| Formula | Space group | Case | experimental value | Theory | Result |
|---|---|---|---|---|---|
| monoclinic K2TiBr4I2 | C2/m, No. 12 | - | - | DFT-r2SCAN | unit-cell parameter a 13.26 Å; unit cell dimension b 7.465 Å; c 7.649 Å |
| tetragonal PbTiO3 | P4mm | - | a = 3.904, c = 4.152 Å (tetragonal perovskite, 300 K) | DFT-HSE06 | unit-cell parameter a 3.808 Å |
| tetragonal CuO (copper monoxide) | P42/mmc, No. 131 | Ge-for-O substitution, x_Ge = 25% | - | DFT-r2SCAN | unit-cell parameter a 3.220 Å; c 5.028 Å; mean dopant-site bond length (CN = 4) 2.242 Å; relative change in volume per atom 21.43 % |
| Sc2FeCo3 | R-3m | - | - | DFT-r2SCAN | unit-cell parameter a 4.966 Å; c 11.71 Å |
| YB4 | P4/mbm | - | a = 7.12, c = 4.04 Å (UB4 type), density = 4.29 g/cm³ (UB4 type, single crystal, grown in Al flux) | DFT-r2SCAN | unit-cell parameter a 7.102 Å; c 4.018 Å; density ρ 4.330 g/cm³; average nearest-neighbor distance 1.904 Å; minimum interatomic distance 1.632 Å |
| monoclinic ordered Sn0.25Ge0.1875Si0.5625 | Pm, No. 6 | - | - | DFT-r2SCAN | unit-cell parameter a 7.077 Å; unit cell dimension b 4.077 Å; c 13.46 Å |
| hexagonal TaReSi | P-62m, No. 189 | - | - | DFT-r2SCAN | unit-cell parameter a 6.836 Å; c 3.277 Å; density ρ 14.85 g/cm³; average nearest-neighbor distance 2.530 Å; minimum interatomic distance 2.419 Å |
| Co2HfSi2 | I4/mmm | Sb substituting for Si, 1 in 10 | - | DFT-r2SCAN | unit-cell parameter a 3.728 Å; c 9.712 Å; mean dopant-site bond length (CN = 5) 2.421 Å; relative change in volume per atom 3.292 % |
| orthorhombic CaPd6In6 | Immm, No. 71 | - | - | DFT-r2SCAN | unit-cell parameter a 5.610 Å; unit cell dimension b 9.095 Å; c 9.742 Å |
| hexagonal Mn3Fe2Ge3 | P63/mcm, No. 193 | Al-for-Ge substitution, substitution level 1/12 | - | DFT-PBEsol | unit-cell parameter a 6.998 Å; c 4.775 Å; mean dopant-site bond length (CN = 11) 2.553 Å; relative change in volume per atom -0.102 % |
| rhombohedral Nb2AuC | R-3m, No. 166 | Cu-for-Au substitution, substitution level 1/7 | - | DFT-r2SCAN | unit-cell parameter a 3.156 Å; c 20.74 Å; mean dopant-site bond length (CN = 12) 2.979 Å; relative change in volume per atom -0.830 % |
| Mg2Al3B10 | P6/mmm | P substituting for B (site 2 of 3), 2.5% P | - | DFT-r2SCAN | unit-cell parameter a 3.036 Å; c 16.82 Å; mean dopant-site bond length (CN = 3) 1.865 Å; relative change in volume per atom 1.838 % |
| tetragonal Hf5Se4 | I4/m, No. 87 | - | - | DFT-r2SCAN | unit-cell parameter a 10.41 Å; c 3.516 Å; density ρ 10.53 g/cm³; average nearest-neighbor distance 2.754 Å; minimum interatomic distance 2.736 Å |
| Ta3AlC2 | P63/mmc | - | a = 3.09, c = 19.16 Å | DFT-r2SCAN | unit-cell parameter a 3.088 Å; c 19.19 Å |
| CaGe2O5 | Pbam | K substituting for Ca, 1 in 4 | - | DFT-HSE06 | unit-cell parameter a 7.424 Å; unit cell dimension b 8.323 Å; c 5.757 Å; mean dopant-site bond length (CN = 8) 2.571 Å; relative change in volume per atom 2.411 % |
| triclinic TaW2S5Se | P1, No. 1 | - | - | r²SCAN+D3(BJ) | unit-cell parameter a 9.125 Å; unit cell dimension b 9.122 Å; c 10.23 Å |